Calculated properties

## Ce2MnN3 in Immm
r²SCAN+rVV10 results
volume per atom: 13.6 A^3/atom
expt.: volume 13.41 Å³/atom (diffraction)

## LiNbSiO5 in #67
PBEsol results
modulus of elasticity in shear: 59 GPa
modulus of elasticity in tension: 149 GPa

## BeP2O6 in #12
HSE06 results
computed VBM–CBM gap: 8.18 eV

## Li2CaLa2Ta2SiO12 in #142
r2SCAN results
computed VBM–CBM gap: 4.29 eV